compound & space group & case & method & remark & result & experiment \\
\hline
tetragonal TlInTe2 & I4/mcm & - & HSE06 & - & calculated E$_g$ (direct) 1.20 eV; calculated E$_{gap}$ with SO coupling 0.98 eV & band gap 0.86 eV (indirect) \\
tetragonal CuGaO$_3$SSr$_2$ & P4/nmm & - & r2SCAN+rVV10 & - & calculated band gap E$_g$ 1.3 eV & band gap 2.43 eV (powder, diffuse reflectance) \\
alpha-NbO$_2$ & I4$_1$/a & - & TASK & - & calculated difference between the minimum direct gap and the fundamental gap with the TASK functional 0.05 eV & - \\
monoclinic Al$_2$Te$_6$Zn$_3$ & C2 & - & HSEsol & - & calculated E$_g$ (direct) 2.29 eV; calculated E$_{gap}$ with SO coupling 2.01 eV; D$_{calc}$ 5.26 g/cm³; energy relative to competing phases 11 meV atom⁻¹ & - \\
Zn3BeS4 & R3m & - & AMSET without the carriers' screening of phonons (r2SCAN's bands fitted to HSE06's, with spin-orbit coupling) & - & Fröhlich scattering fraction for electrons in the impurity-free crystal at 600 K 95 %; best-to-worst-axis S²σ ratio at 600 K from AMSET, at the electron concentration that maximizes the best-axis S²σ 1.2; maximum n-type power factor along the best axis at 600 K (AMSET) 12.4 μW/(cm K²); electrical conductivity at an electron concentration of 10¹⁹ cm⁻³ and 600 K (AMSET) 73 S/cm; AMSET carrier mobility at an n-type doping level of 10¹⁹ cm⁻³ and T = 600 K 46 cm2/V·s & - \\
AgZnGaTe3 & Cm & - & HSEsol & - & V/N 29 Å^3/atom & - \\
La$_2$O$_7$Ti$_2$ pyrochlore & - & - & r2SCAN & - & D$_{calc}$ 5.69 g/cm³; energy relative to competing phases 62 meV atom⁻¹; cohesive energy E$_c$ 6.95 eV atom⁻¹ & La2O7Ti2 (monoclinic layered perovskite, P21): density 5.78 g/cm³ (theoretical density from unit cell) \\
monoclinic Cd$_3$STe$_2$ & Cc & - & r2SCAN with independent particles and HSE06's gap, at long wavelengths & - & static birefringence Δn (IPA) 0.002; zero-frequency IPA refractive index n(0) 2.58 & - \\
Y6In2O & Fm-3m & - & r2SCAN & - & D$_{calc}$ 5.67 g/cm³; energy relative to competing phases 58 meV atom⁻¹; cohesive energy E$_c$ 4.59 eV atom⁻¹; N(E$_F$) 0.69 per eV per atom & - \\
Tb2O2Te & I4/mmm & - & HSE06 & 4f levels left out & calculated E$_g$ (direct) 2.97 eV & - \\
(012)-oriented monoclinic ordered GeTe$_{0.5}$S$_{0.5}$ surface & Pm & - & r2SCAN+rVV10 & - & surface energy γ 0.4 J m-2 & - \\
Y5Si3 & P63/mcm & - & r2SCAN & - & λ⟨ω²⟩ (r2SCAN, with any SOC correction) 109 meV²; electron-phonon-coupling-weighted log-average phonon energy 13.3 meV & - \\
rhombohedral B$_2$BaO$_6$Pt & R-3 & - & r2SCAN & - & shear modulus of elasticity 40 GPa; Young's modulus 108 GPa & - \\
cubic FeNi$_2$O$_4$ & Fd-3m & - & r2SCAN & - & ΔE$_f$ -1.4 eV atom⁻¹ & - \\
monoclinic Li$_4$Ni$_3$O$_{16}$Sb$_2$Ti$_3$ & Cm & temperature: 300, grain: 50, mass of: Sb, mass: 47.9 & Boltzmann equation in r2SCAN+U, with Sb's mass set to 47.9 & - & r2SCAN+U BTE mode-averaged phonon linewidth normalized by frequency at room temperature with mass substitution on one element 3.12 %; fraction of κ$_L$ due to wave-like tunneling at room temperature from the r2SCAN+U Boltzmann transport equation with one element's atomic mass altered 14.03 %; proportion of heat-carrying phonon scattering caused by 4-phonon interactions at room temperature (Peierls-Boltzmann equation, r2SCAN with a Hubbard U correction, one element assigned a different mass) 8.6 %; mean free path Λ$_{50}$ at which the normalised cumulative κ$_{lat}$ reaches 0.5 (r²SCAN+U BTE, one element's mass modified, T = 300 K) 52.5 nm & - \\
cubic C$_4$TaTi$_3$ & Pm-3m & - & r2SCAN & - & D$_{calc}$ 7.43 g/cm³; energy relative to competing phases 0 meV atom⁻¹; cohesive energy E$_c$ 7.52 eV atom⁻¹; N(E$_F$) 0.21 per eV per atom & - \\
monoclinic AlCa$_3$N$_3$ & P2$_1$/c & - & DD-RSH-CAM & - & calculated difference between the lowest direct and fundamental band gaps (E$_{dir}$ − E$_g$) in DD-RSH-CAM 0.13 eV & - \\
Pr2IrZn & P21/m & - & r2SCAN & - & ρ$_{ph}$(300 K) along the most conductive axis 46.47 μΩ·cm & - \\
(011)-oriented orthorhombic DyFeMn surface & Imma & - & r2SCAN & - & work function 2.8 eV & - \\
chalcopyrite As$_2$CdSi & I-42d & - & ensemble Monte Carlo (on r2SCAN's valleys corrected by HSE06) & - & electron drift velocity reduction from E$_{peak}$ to 2E_peak 32 %; electric field to reach 90% of the maximum electron drift velocity 4.0 kV/cm; field E$_{peak}$ of maximum electron drift velocity 5.5 kV/cm; average carrier energy for electrons under a 100 kV/cm applied field 0.639 eV; electron ⟨v⟩ over the first 50 nm travelled at F = 100 kV/cm 4.71 10⁷ cm/s & - \\
monoclinic Co$_2$Ge$_4$Tb$_3$ & C2/m & - & r2SCAN & - & ΔE$_f$ -0.7 eV atom⁻¹ & - \\
Bi2Ge3S6 & R3m & - & r2SCAN+rVV10, from the Fermi surface & - & mean plasma frequency 1.34 eV & - \\
(102)-oriented tetragonal MoTa$_2$ surface & I4/mmm & - & r2SCAN & - & work function 4.3 eV & - \\
(201)-oriented orthorhombic Mg$_2$Pd$_5$Sn surface & Pbam & - & r2SCAN & - & work function 4.5 eV & - \\
monoclinic Si$_4$Y$_2$Zr$_3$ & P2$_1$/c & - & r2SCAN, from the optical spectrum & - & plasma frequency of the conduction electrons 2.17 eV & - \\
cubic Ag$_2$InMg & Fm-3m & - & r2SCAN & - & D$_{calc}$ 7.88 g/cm³; energy relative to competing phases -9 meV atom⁻¹; cohesive energy E$_c$ 2.62 eV atom⁻¹; N(E$_F$) 0.20 per eV per atom & - \\
(130)-oriented tetragonal Ga$_4$Se surface & I4/m & - & r2SCAN+rVV10 & - & surface energy γ 0.1 J m-2 & - \\
trigonal Li$_2$S$_2$Zn & P3m1 & - & r2SCAN+rVV10 & - & maximum thickness-extensional electromechanical coupling k_t² 14.7 %; maximum longitudinal piezoelectric constant e$_{33}$ 0.93 C/m2; hydrostatic charge constant (d$_h$) 8.8 pC/N; lowest principal piezoelectric d coefficient (E ∥ polar axis) 0.1 pC/N & - \\
(101)-oriented orthorhombic Rh$_3$Si$_2$Y surface & Imma & - & r2SCAN & - & work function 4.5 eV & - \\
orthorhombic InScTe$_3$ & Pnma & - & r2SCAN+rVV10 & - & D$_{calc}$ 5.46 g/cm³; energy relative to competing phases 46 meV atom⁻¹; cohesive energy E$_c$ 3.76 eV atom⁻¹ & - \\
anti-CdI2-type CTa$_2$ & - & - & r2SCAN & - & mean imaginary relative permittivity ε″ due to interband transitions in the 800–2500 nm range 34.0; mean absorption cross section per unit volume of a small sphere in water at wavelengths from 700 to 1350 nm 5.1 μm² per μm³; mean absorption cross section per unit volume of a small sphere in water at wavelengths from 400 to 700 nm 12.8 μm² per μm³ & - \\
orthorhombic CaEr$_2$Fe$_4$Ge$_4$ & Immm & - & r2SCAN & - & V/N 18 Å^3/atom & - \\